DFT (PBE) predicts that hexagonal Mn2CuCoSnGe (P-6m2, no. 187) (1/1 superlattice) has a net spin moment of 1.1 μB per atom.
PW91 gives VCo3 (I4/mmm) a net spin moment of 0.5 μB per atom.
r2SCAN meta-GGA predicts that monoclinic Co4NiPtCu2 (P2/m, no. 10) (1/1 superlattice) has a net spin moment of 1.1 μB per atom.
HSE03 predicts that a freestanding sheet of cobalt dioxide (bilayer, 0° twist, O atop O) has a net spin moment of 0.3 μB per atom.
r2SCAN meta-GGA predicts that tetragonal TiCo2Al (P4/mmm, no. 123) has a net spin moment of 0.3 μB per atom. In the lab, TiCo2Al (Fm-3m) shows a saturation moment per atom of 0.177 μB (at 4.2 or 5 K).
LAK gives trigonal MoVS2TeSe (P3m1, no. 156) (1/1 superlattice) a net spin moment of 0.2 μB per atom.
DFT (PBE) predicts that Bi2AlRuO6 (R3) (2 + 2 superlattice) has a net spin moment of 0.1 μB per atom.
LDA (VWN) predicts that tetragonal NiPtFe2 (P4/mmm, no. 123) (3/3 superlattice) has a net spin moment of 1.6 μB per atom.
DFT-LDA predicts that Fe2CoNi2 (Cm) has a net spin moment of 1.6 μB per atom.
DFT-LDA gives orthorhombic NbVO4 (Pmn21, no. 31) (2/2 superlattice) a net spin moment of 0.3 μB per atom.
DFT (PBEsol) predicts that MnNiAs (Pmm2) has a net spin moment of 0.7 μB per atom.
DFT (PBEsol) gives hexagonal CoPd (P-6m2, no. 187) a net spin moment of 1.1 μB per atom. In experiments on CoPd (Fm-3m), the saturation moment per atom is 1.16 μB (extrapolated to 0 K and infinite field, magnetic induction).
DFT-LDA predicts that a freestanding sheet of NiClBr has a net spin moment of 0.7 μB per atom.
rSCAN gives tetragonal TiVCo4Sn2 (P4/mmm, no. 123) (1/1 superlattice) a net spin moment of 0.6 μB per atom.
DFT (PBEsol) gives hexagonal Ni2MnFe (P-6m2, no. 187) (4/4 superlattice) a net spin moment of 0.7 μB per atom.
RPBE gives cubic BaSrMnWO6 (F-43m, no. 216) (1/1 superlattice) a net spin moment of 0.5 μB per atom.
LAK predicts that orthorhombic HfVO4 (Cmmm, no. 65) (1/1 superlattice) has a net spin moment of 0.2 μB per atom.
revTPSS predicts that RuFe2 (Fmmm) has a net spin moment of 1.9 μB per atom.
rev-vdW-DF2 predicts that a freestanding sheet of CrPCl (bilayer, 0° twist, P atop Cl) has a net spin moment of 0.7 μB per atom.
DFT (PBEsol) predicts that orthorhombic CrMoNi6 (Pmm2, no. 25) (1/1 superlattice) has a net spin moment of 0.2 μB per atom.
DFT (PBE) gives monoclinic PdIrCo4Pt2 (P2/c, no. 13) (2/2 superlattice) a net spin moment of 1.1 μB per atom.
DFT (PBE) predicts that trigonal ordered CuAl0.5In0.5O2 (P3m1, no. 156) (1/1 superlattice) has a net spin moment of 0.1 μB per atom.
vdW-DF-cx gives orthorhombic MnFe2Co (Pmmm, no. 47) a net spin moment of 2.0 μB per atom.
DFT (PBEsol) predicts that orthorhombic CrNiAs (Pmm2, no. 25) has a net spin moment of 0.7 μB per atom. As measured, CrNiAs (P-62m) has a saturation moment per atom of 0.3713 μB (powder, 4.2 K, SQUID magnetometry).
optB86b-vdW+U predicts that KCuMnS2 (I-4m2) has a net spin moment of 1.0 μB per atom.
DFT-LDA gives a sheet of MnBi2Te4 (two layers, turned 180°, Te over Bi) a net spin moment of 0.7 μB per atom.
r2SCAN meta-GGA predicts that PdRuCo8 (P2/m) (1 + 1 superlattice) has a net spin moment of 1.6 μB per atom.
DFT-LDA predicts that a freestanding sheet of ferrous bromide (bilayer, 0° twist, Br atop Br) has a net spin moment of 1.3 μB per atom.
DFT (PBEsol) predicts that hexagonal manganese arsenide (P63/mmc, no. 194) has a net spin moment of 1.2 μB per atom. When it is measured, the saturation moment per atom is 1.7 μB (hexagonal NiAs-type, single crystal, 0 K, magnetization).
DFT (PBE) gives hexagonal Co2AgPd (P-6m2, no. 187) (1/1 superlattice) a net spin moment of 1.0 μB per atom.
DFT-LDA gives trigonal Ti2Mo2CN3 (P3m1, no. 156) (remark: doubtful) a net spin moment of 0.0 μB per atom.
vdW-DF2 predicts that orthorhombic CoPtPdNi (Pmmm, no. 47) has a net spin moment of 0.8 μB per atom.